calcite-type FeBO3 was studied in r²SCAN+U, where its modulus of elasticity in shear equals 104 GPa and its Young's modulus E equals 264 GPa. When it is measured, the shear modulus is 115.1 GPa (trigonal, 298 K, Hill average from measured single-crystal stiffnesses, Brillouin scattering).

Within DFT-r2SCAN, the (101) surface of orthorhombic Nb5Ge4 (Pnma) is found to have a r²SCAN adsorption energy E_ads of molecularly adsorbed CH4 of -0.21 eV.

hexagonal SnGeTeSe (P63mc) was studied in DFT-r2SCAN, where its average volume per atom equals 30 Å3/atom.

Within DFT-HSE06, tetragonal KBa2MgMn4As5 (P4mm) is found to have a computed VBM–CBM gap of 1.1 eV.

Within r²SCAN+U, triclinic MgMoO3 (P-1) is found to have a bulk elastic modulus of 161 GPa.

Within r²SCAN+rVV10, trigonal Ca4Zn4As2Te3Se2 (P-3m1) is found to have a modulus of elasticity in shear of 24 GPa and a Young's modulus E of 60 GPa.

tetragonal Sr3WN4 (P-421c) was studied in r²SCAN+rVV10, where its average volume per atom equals 17 Å3/atom.

Within DFT-r2SCAN, orthorhombic GaO (Pbca) is found to have a density ρ of 4.94 g/cm3, an E_compound − E_competing phases of -31 meV atom⁻¹ and a cohesive energy (E_coh) of 4.57 eV atom⁻¹.

Within r²SCAN+rVV10, rhombohedral HgOS (R-3m) is found to have a net magnetic moment μ of 0.0 μB/atom.

Within DFT-r2SCAN, tetragonal Hf3Ge (P42/n) is found to have a density ρ of 12.47 g/cm3, an E_compound − E_competing phases of 19 meV atom⁻¹, a cohesive energy (E_coh) of 6.26 eV atom⁻¹ and an electronic DOS g(EF) of 0.76 per eV per atom.

rhombohedral Y4Al3Cr3F30 (R-3) was studied in DFT-r2SCAN, where its bulk elastic modulus equals 18 GPa.

tetragonal NaMgSbO4 (I-42d) was studied in DFT-r2SCAN, where its ΔHf equals -2.1 eV atom⁻¹.

orthorhombic NaZrTi4NbSi10As2 (Amm2) was studied in DFT-PBEsol, where its average volume per atom equals 16 Å3/atom.

Sr8Al12AsO24I (P-43m) was studied in DFT-r2SCAN, where its bulk elastic modulus equals 81 GPa.

Within r²SCAN+rVV10, monoclinic Sn2TeI2 (P21/m) is found to have a ΔHf of -0.4 eV atom⁻¹.

Within r²SCAN+rVV10, monoclinic Sr2GaS3 (C2/m) is found to have a net magnetic moment μ of 0.0 μB/atom.

orthorhombic HTeO3 (Pna21) was studied in r²SCAN+D4, where its modulus of elasticity in shear equals 35 GPa and its Young's modulus E equals 83 GPa.

Within DFT-r2SCAN, TbPdTl (P-62m) (remark: 4f moments left out) is found to have a net magnetic moment μ of 0.0 μB/atom.

The (110) surface of L12 LaSn3 (Pm-3m) was studied in DFT-r2SCAN, where its workfunction equals 3.9 eV.

Within r²SCAN+rVV10, the (120) surface of monoclinic Cu2HfI6 (Pc) is found to have a surface energy σ of 0.2 J/m2.

Lu7HfW11SbO48 (P1) was studied in DFT-r2SCAN, where its average volume per atom equals 20 Å3/atom.

Within r²SCAN+rVV10, tetragonal NaMg2GaTe4 (I-4) is found to have a density ρ of 4.03 g/cm3, an E_compound − E_competing phases of 59 meV atom⁻¹ and a cohesive energy (E_coh) of 3.04 eV atom⁻¹.

Within DFT-PBEsol, monoclinic Nb9Rh26Pd9 (Cm) is found to have a net magnetic moment μ of 0.0 μB/atom.

The (010) surface of monoclinic CuBeGaSeS2 (Cc) was studied in r²SCAN+rVV10, where its IP equals 5.3 eV.

monoclinic KNa11BiNb3O16 (Cm) was studied in DFT-r2SCAN, where its average volume per atom equals 13 Å3/atom.

Within DFT-r2SCAN, the (221) surface of LiMg3Cu4Sb4 (P-43m) is found to have a surface energy σ of 1.0 J/m2.

Within DFT-HSE06, Ca2Fe2O5 (P-3m1) is found to have an average volume per atom of 13 Å3/atom. Experimentally, Ca2Fe2O5 (Pnma) has a volume of 12.40 Å³/atom (diffraction).

cubic Na3FeCrV3O12 (Ia-3) was studied in DFT-r2SCAN, where its largest site-resolved magnetic moment equals 3.90 μB, its magnetic polarization J equals 0.10 T and its energy advantage of parallel spin alignment over the best alternative arrangement equals -13 meV per magnetic atom.

The (001) surface of orthorhombic LuHf2IrGeAs (Pmmn) (slab: large) was studied in RPBE, where its O adsorption energy (RPBE) equals 0.54 eV, its H2O adsorption energy (RPBE) equals -0.45 eV and its RPBE-calculated ΔE_ads(O) − ΔE_ads(H2O) equals 0.99 eV.

Within DFT-r2SCAN, cubic K3Pt4Sn4 (I-43m) is found to have a density ρ of 8.13 g/cm3, an E_compound − E_competing phases of 25 meV atom⁻¹, a cohesive energy (E_coh) of 3.98 eV atom⁻¹ and an electronic DOS g(EF) of 0.29 per eV per atom.

Within r²SCAN+rVV10, monoclinic Ru4TeSe7 (P21) is found to have a bulk elastic modulus of 149 GPa.

Ru2PtGa4 (Amm2) was studied in DFT-r2SCAN, where its ΔHf equals -0.4 eV atom⁻¹.